When Zr3TiSb2As2 (P-6m2) (ordered P3m1 structure with 15% unlike-atom pairs) is calculated with PET-MAD-S 1.6 (machine-learned potential), the Voigt–Reuss–Hill shear modulus is 54.66 GPa, the Young's modulus E in the Hill approximation is 139.3 GPa, the highest zone-center phonon frequency of the computed cell is 269.7 cm⁻¹, the ν_VRH is 0.274, the vL (polycrystal) is 5.063 km/s and the transverse wave speed cT in a polycrystalline solid is 2.823 km/s.
When Mn2AgAl3 (P4/mmm) (-4.5% uniaxial strain along [001], other dimensions held) is calculated with DFT-PBEsol, the average nearest-neighbour interatomic distance is 2.548 Å, the minimum first-shell distance around Mn is 2.498 Å and the longest Mn–X distance (X = first-shell neighbor) is 2.775 Å.
In the lab, C8H4Cl2N2 (C2/c) at ambient pressure shows a volume of 12.25 Å³/atom (120 K, diffraction). When C8H4Cl2N2 (C2/c) (at 2 GPa) is calculated with r²SCAN+D3(BJ), the volume is 10.6 Å³ per atom.
We ran MACE-MPA-0 (machine-learned potential) on CsGa5S8 (C2/m) (remark: doubtful: it relaxed to a cell whose proportions differ from the given one's by over 8%) and found that its formation energy is -0.72 eV per atom.
When In2Al4P3Bi3 (P3m1) is calculated with PET-OMAD-S (machine-learned potential), the Voigt–Reuss–Hill shear modulus is 18.49 GPa, the Young's modulus E in the Hill approximation is 49.67 GPa, the second-order elastic constant C11 is 76.58 GPa, the second-order elastic constant C12 is 39.88 GPa, the second-order elastic constant C13 is 37.08 GPa and the second-order elastic constant C33 is 95.70 GPa.
We ran DFT-PBEsol on Ti2MoRh (Fm-3m) and found that its formation energy is -0.52 eV per atom.
We ran DFT-PBEsol on a nanosheet of In2TeSe (remark: doubtful) and found that its electron affinity is 4.48 eV.
When B4N3P (Amm2) is calculated with r²SCAN0, the calculated lowest direct band-gap energy E_dir is 2.239 eV.
We ran DFT-PBEsol on Zr4CrCN4 (I4mm) and found that its mass per unit volume is 6.972 g/cc, its average nearest-neighbour interatomic distance is 2.174 Å, its unit cell dimension a is 3.208 Å, its c is 22.45 Å and its average distance from the Zr site to its 6 nearest neighbors is 2.272 Å.
We ran DFT-HSE06 on Hf6AlGa2N3 (C2/m) and found that its mean density of states in a window of roughly ±0.4 eV centred on EF is 0.287 states/eV per atom.
We ran DFT-r2SCAN on CaLaPt2Ni6B2 (P6/mmm) (+1% biaxial strain in the (0001) plane) and found that its out-of-plane strain normal to (0001) is -0.648 %.
We ran HISS on Co6PtNi2 (P-3m1) and found that its calculated VBM–CBM gap is 0.00 eV.
When PtCu6 (R-3) is calculated with DFT-r2SCAN, the mean density of states in a window of roughly ±0.2 eV centred on EF is 0.295 states/eV per atom, the Voigt–Reuss–Hill shear modulus is 55.43 GPa, the Young's modulus E in the Hill approximation is 150.5 GPa, the second-order elastic constant C11 is 274.0 GPa, the second-order elastic constant C12 is 138.6 GPa and the second-order elastic constant C13 is 117.8 GPa.
When FeAg2Al3Ga3 (P-62m) is calculated with DFT-r2SCAN, the formation energy is 0.06 eV per atom.
When Sc2AlInSe6 (Cm) is calculated with DFT (LDA) (remark: doubtful: it includes the strain energy of another functional's geometry), the formation energy is -1.18 eV per atom.
When In3Al2As2Sb3 (R3m) is calculated with DFT-r2SCAN, the formation energy is -0.27 eV per atom.